Computed values

Task: estimate the LDA result for Ti₂Zr₂O in P4/mmm, No. 123 (fixed Hf₂Zr₂O cell).
Answer: electronic DOS in a window of about ±0.2 eV centered on the Fermi energy 1.039 states/eV per atom

Task: estimate the revTPSS result for Sr₂HgGe in Fm3̄m, No. 225.
Answer: absorption edge at α = 10 μm⁻¹ 0.301 eV, optical reflectivity at a wavelength of 589 nm 63.12 %, refractive index n (λ = 589 nm) 2.366 and refractive index n (λ = 193 nm) 0.654

Task: estimate the r2SCAN result for Sr₃Al₂Cd₄ in C2/m, No. 12 (fixed Sr₃Al₂Sn₄ cell).
Answer: electronic DOS in a window of about ±0.2 eV centered on the Fermi energy 0.482 states/eV per atom

Q: What does HSE06 give for Ag₂ZnSiSe₂Te₂ in C2, No. 5 (uniaxial [100] strain of +2%, laterally clamped)?
A: The calculated lowest direct band-gap energy E_dir is 1.164 eV.

Q: What does MACE-MPA-0 (machine-learned potential) give for FeIr₄AgGa₂ in P4/mmm, No. 123 (remark: doubtful: it relaxed to a cell whose proportions differ from the given one's by over 8%)?
A: The lowest optical-branch frequency at the BZ center (negative for an imaginary mode) is 72.27 cm⁻¹.

Task: estimate the PBEsol result for VCrGaC in P6₃mc, No. 186.
Answer: cell volume per atom 11.2 Å³ per atom

Task: estimate the HSE06 result for WNb₂S₂Se₂Te₂ in P3m1, No. 156.
Answer: calculated bandgap 0.00 eV

Q: What does r2SCAN give for MgHg4SeTe4 in R3m?
A: The crystal density is 6.918 g cm⁻³, the mean nearest-neighbour distance is 2.783 angstrom, the length of lattice vector a is 4.589 angstrom, the unit-cell parameter c is 55.91 angstrom and the mean distance d_avg of the 4 nearest atoms from the Hg site is 2.810 angstrom.

Task: estimate the HSE06+D3 result for C₆H₁₂N₂O₈ in P1̄, No. 2 (at 2 gigapascals).
Answer: length of lattice vector a 5.732 angstrom, b 6.000 angstrom, unit-cell parameter c 7.136 angstrom, crystal density 1.811 g cm⁻³, mean nearest-neighbour distance 1.121 angstrom and minimum distance from O to its nearest neighbors 1.001 angstrom
In the lab, C6H12N2O8 (P-1) shows a = 6.149, b = 6.198, c = 7.364 Å (single crystal, 120 K, single-crystal X-ray diffraction, on the paper's own axes).

Task: estimate the r2SCAN result for WCo₃Si₅ in I4̄m2, No. 119.
Answer: cell volume per atom 13.1 Å³ per atom

Task: estimate the MACE-MPA-0 (machine-learned potential) result for Cu₃AgO₄ in Pmmm, No. 47.
Answer: cell volume per atom 12.0 Å³ per atom

Task: estimate the r2SCAN result for Sr₄PbSeI₂ in P2/m, No. 10 (fixed Ba₄PbSeI₂ cell).
Answer: mean nearest-neighbour distance 3.406 angstrom and mean distance d_avg of the 6 nearest atoms from the Sr site 3.562 angstrom

Q: What does EAM (force field) give for TiAg in Pm3̄m, No. 221?
A: The cell volume per atom is 17.9 Å³ per atom.
As measured, TiAg (P4/mmm) has a volume of 17.17 Å³/atom (diffraction).

Task: estimate the HSE06 result for PdPt3Si4 in Pm.
Answer: calculated bandgap 0.00 eV

Task: estimate the LDA result for Ti₃Cr₂C₂N₃ in I4mm, No. 107 (at 4 gigapascals).
Answer: electronic DOS in a window of about ±0.2 eV centered on the Fermi energy 0.513 states/eV per atom, spin polarisation in the vicinity of the Fermi level 7.56 % and maximum atom-resolved spin moment 2.097 μ_B

Q: What does HSEsol give for CuCr2S4 in P2/m?
A: The calculated bandgap is 0.00 eV.
As measured, CuCr2S4 (spinel, Fd-3m) has a band gap of 0 eV (metallic, no gap).

Q: What does optB86b-vdW give for CaLaY2Te4 in Cmmm?
A: The electronic DOS in a window of about ±0.4 eV centered on the Fermi energy is 0.595 states/eV per atom.

Task: estimate the r2SCAN result for Ti₂Sn in P6₃/mmc, No. 194 (under uniaxial strain of -3% in the [112̄0] direction).
Answer: strain averaged over the two transverse directions 0.948 %

Task: estimate the PBEsol result for MgZn6S6Se in R3m (-1% biaxial strain in the (0001) plane).
Answer: hole eff. mass (directional harmonic avg.) 0.412 mₑ, strain-induced change in total energy 2.031 meV/atom and direction-averaged in-plane stress σip (positive for tension) -1.481 GPa

Q: What does PBEsol give for NaAgTa2N4 in P1 (at 2 GPa)?
A: The cell volume per atom is 14.6 Å³ per atom.

Task: estimate the r2SCAN result for Zn6S3Se2Te in R3m.
Answer: ΔEf -0.82 eV/atom

Task: estimate the PBEsol result for PbTi₂SnO₆ in Fm3̄m, No. 225.
Answer: lowest optical-branch frequency at the BZ center (negative for an imaginary mode) -169.8 cm⁻¹

Task: estimate the LDA result for GaBNSb in Cmm2.
Answer: electronic DOS in a window of about ±0.2 eV centered on the Fermi energy 0.251 states/eV per atom and average vF 6.212 10⁵ m/s

Q: What does PBEsol give for Ru₃Cu in Pmm2, No. 25?
A: The bulk modulus K is 295 GPa.